First-principles data

With SevenNet-0+D3(BJ) (machine-learned potential), we obtain for mercury indium selenide (space group No. 82) a mean atomic volume of 28.4 Å^3/atom. Measurements on it find a volume of 28.00 Å³/atom (diffraction).

Calculations on Ge$_2$C$_3$ (space group No. 44) (on the lattice of Si2C3) with r²SCAN+rVV10 yield an average nearest-neighbor distance ⟨d$_{NN}$⟩ of 1.836 angstrom and an average Ge-site bond length (first coordination sphere) of 2.272 angstrom.

Calculations on ordered In$_{1.5}$Ga$_{2.5}$C$_3$ (space group No. 6) with PET-MAD-S 1.6 (machine-learned potential) yield a bulk modulus B of 109 GPa.

With HSE06+D3, we obtain for In$_2$Mg$_2$S$_3$Te$_2$ (space group No. 164) a computed minimum direct band gap of 2.373 eV.

Calculations on Ta$_2$SrPb$_3$O$_9$ (space group No. 164) with HSE06 yield a lattice parameter a of 5.822 angstrom, a cell parameter along the c axis of 8.040 angstrom, a D$_{calc}$ of 8.549 g/cm³ and an average nearest-neighbor distance ⟨d$_{NN}$⟩ of 2.118 angstrom.

Calculations on HgB2GeO6 (space group R-3) with PBEsol yield a m$_e$* of 0.46 m_0.

With EAM (force field), we obtain for FeAgCo$_4$ (space group No. 25) (remark: without LO-TO splitting) a highest-frequency Γ mode without LO–TO splitting of 289 cm⁻¹.

Calculations on C$_{26}$H$_{12}$Br$_4$GaS$_{14}$ (space group No. 11) (+0.8% biaxial strain in the (001) plane) with r²SCAN+D3(BJ) yield a lattice parameter a of 7.056 angstrom, a unit-cell edge length b of 35.62 angstrom, a cell parameter along the c axis of 7.600 angstrom, a D$_{calc}$ of 2.114 g/cm³, an average nearest-neighbor distance ⟨d$_{NN}$⟩ of 1.425 angstrom and a minimum first-shell distance around Br of 2.332 angstrom. Experimentally, C26H12Br4GaS14 (P21/m) has a = 7.073, b = 35.602, c = 7.661 Å (single crystal, 298.1 K, single-crystal X-ray diffraction, on the paper's own axes).

With r²SCAN+rVV10, we obtain for NbTa$_4$CrB$_6$ (space group No. 10) (on the lattice of CrTa4NbC6) an average DOS within approximately ±0.4 eV of the Fermi level of 0.251 states/eV per atom.

With r²SCAN+rVV10, we obtain for SnZnSSe (space group No. 186) a computed band gap E$_g$ of 0.88 eV.

With SevenNet-0 (machine-learned potential), we obtain for VNbFe4 (space group F-43m) (remark: without LO-TO splitting) a highest-frequency Γ mode without LO–TO splitting of 330 cm⁻¹.

With HSE06, we obtain for Ti2N2Se (space group P63/mmc) (remark: doubtful) a computed band gap E$_g$ of 0.20 eV.

With PET-OMat-S (machine-learned potential), we obtain for Pt$_7$Fe$_2$ (space group No. 69) a mean atomic volume of 15.0 Å^3/atom.

With r2SCAN, we obtain for Ni$_2$Pt$_3$Fe$_2$ (space group No. 12) a mean atomic volume of 13.2 Å^3/atom.

Calculations on Mg2Y3In (space group P-3m1) with HSE06 yield a computed band gap E$_g$ of 0.00 eV.

With r2SCAN, we obtain for Ni$_3$FeSi$_2$ (space group No. 187) an average DOS within approximately ±0.2 eV of the Fermi level of 0.483 states/eV per atom, a spin polarization near the Fermi level of -5.39 % and a largest on-site spin moment of 1.818 Bohr magnetons.

With LDA, we obtain for a two-dimensional (2D) nanosheet of stannic sulfide (+1.2% biaxial strain in its plane) a computed band gap E$_g$ of 1.51 eV.

Calculations on AlSnSb (space group P-3m1) with r²SCAN+rVV10 yield a hole effective mass (harmonic mean over directions) of 0.102 m_0.

With PET-OMat-S (machine-learned potential), we obtain for CuAl6Sb2 (space group P-62m) (remark: without LO-TO splitting) a highest-frequency Γ mode without LO–TO splitting of 284 cm⁻¹.

With DD-r²SCANH, we obtain for ThTeF$_2$ (space group No. 59) a computed band gap E$_g$ of 2.44 eV.

Calculations on WV$_4$C$_4$P (space group No. 166) with HSEsol yield a computed band gap E$_g$ of 0.00 eV.

Calculations on GaRuZr$_4$ (space group No. 124) with PBEsol yield a computed band gap E$_g$ of 0.00 eV.

Calculations on GaAs$_5$Se$_6$Te$_3$ (space group No. 156) (+3% biaxial strain in the (0001) plane, other dimensions held) with r²SCAN+D3(BJ) yield an average nearest-neighbor distance ⟨d$_{NN}$⟩ of 2.720 angstrom, a minimum first-shell distance around Te of 2.958 angstrom and a longest center-to-vertex distance in the Te coordination polyhedron of 2.995 angstrom.

With vdW-DF-cx, we obtain for gallium(III) arsenate (space group No. 14) (remark: doubtful: it includes the strain energy of another functional's geometry) an E$_f$ of -1.40 eV per atom. As measured, GaAsO4 (P3121) has a formation enthalpy of -240.6 kcal/mol (298 K).

Calculations on ordered ZnSe$_{0.2}$Te$_{0.8}$ (space group No. 119) with SevenNet-l3i5 (machine-learned potential) yield a Voigt–Reuss–Hill shear modulus of 20.07 GPa, a modulus of elasticity (Hill average) of 52.83 GPa, a C11 of 80.47 GPa, a C12 of 23.46 GPa, a C13 of 40.22 GPa and a C33 of 61.59 GPa.

Calculations on ZnRh$_3$Ca$_2$ (space group No. 166) (+1% uniaxial strain along [0001]) with r2SCAN yield a ⟨ε$_⊥$⟩ of -0.238 %.

With PBEsol, we obtain for Sn$_5$MnV$_2$Si (space group No. 5) (+3.6% biaxial strain in the (001) plane, other dimensions held) (remark: doubtful) an average DOS within approximately ±0.2 eV of the Fermi level of 0.628 states/eV per atom, a spin polarization near the Fermi level of -26.49 %, a largest on-site spin moment of 2.927 Bohr magnetons, an energy relative to the unstrained structure of 22.91 meV/atom and a mean biaxial stress (tension positive) of 5.009 GPa.

Calculations on Ge2Sn3ZnO6 (space group P4mm) (at 2 GPa) with DD-PBE0 yield a computed band gap E$_g$ of 1.10 eV.

Calculations on C$_{24}$H$_{56}$BiI$_9$N$_4$ (space group No. 2) (+3% uniaxial strain along [010]) with HSE06 yield a unit-cell edge length b of 11.00 angstrom, a D$_{calc}$ of 2.165 g/cm³, an average nearest-neighbor distance ⟨d$_{NN}$⟩ of 1.272 angstrom, a minimum first-shell distance around C of 1.089 angstrom, a longest center-to-vertex distance in the C coordination polyhedron of 1.098 angstrom and a ⟨ε$_⊥$⟩ of -0.113 %. Measurements on C24H56BiI9N4 (P-1) find a = 8.535, b = 10.204, c = 14.076 Å (290 K, X-ray diffraction, on the paper's own axes).

Calculations on Cu$_4$CdCaO$_6$ (space group No. 25) with revTPSS yield an average DOS within approximately ±0.4 eV of the Fermi level of 0.292 states/eV per atom.

Calculations on BaCaIn2Bi4 (space group Imma) with PET-OMAD-S (machine-learned potential) yield a mean atomic volume of 30.6 Å^3/atom.

Calculations on ordered In$_{0.5}$Al$_{0.5}$Sb (space group No. 160) (+1% biaxial strain in the (0001) plane) with r2SCAN yield a wavenumber of the lowest-lying optical phonon at the Brillouin zone centre (negative if imaginary) of 42.85 cm⁻¹.